Simulation summary

Crystal	Symmetry	System	measured	Functional	Cell volume per atom [Å³/atom]
tetragonal Li<sub>3</sub>Te<sub>2</sub>	P4mm	-	-	HSEsol+SOC	23.5
monoclinic WAs<sub>2</sub>	C2/m	uniaxially strained by +1% along [010]	-	PET-OMat-S (machine-learned potential)	17.4
cubic InCa<sub>3</sub>O	Pm-3m	-	-	DFT-LDA	21.6
D022 Al<sub>3</sub>V	I4/mmm	-	-	HSE03	14.4
tetragonal In<sub>4</sub>TaHf	P4/mmm	(001) plane strained biaxially by +2%	-	r2SCAN meta-GGA	23.0
cubic RhNi<sub>3</sub>	Pm-3m	-	-	DFT (PBEsol)	11.3
orthorhombic Si<sub>2</sub>CSn	Fmm2	-	-	SG4	18.4
SnSe	Fmm2	at 2 GPa	SnSe (Fm-3m) at ambient pressure: volume = 27.27 Å³/atom (diffraction)	vdW-DF3-opt2	27.0
XA-type CoFe<sub>2</sub>Si	-	(001) plane strained biaxially by +0.75%	-	DFT-LDA	10.3
tetragonal InHgAt<sub>4</sub>	I-4	-	-	DFT-LDA	42.8
ilmenite CdSnO3	R-3	+0.75% uniaxial strain along [11-20]	-	MACE-MPA-0 (machine-learned potential)	13.6
tetragonal Pt<sub>3</sub>Ir<sub>5</sub>	P4/mmm	-	-	HSE06 hybrid DFT	14.4
monoclinic Zr<sub>2</sub>P<sub>2</sub>O	C2/m	(100) plane strained biaxially by -3%	-	HISS+SOC	18.0
PtS	P42/mmc	-	volume = 18.36 Å³/atom (diffraction)	DFT-LDA	17.9
monoclinic Tl<sub>2</sub>NaKO<sub>2</sub>	Cm	-	-	DFT (PBEsol)	21.5
Au2AgGa	P4/mmm	-	-	PET-OMat-S (machine-learned potential)	17.9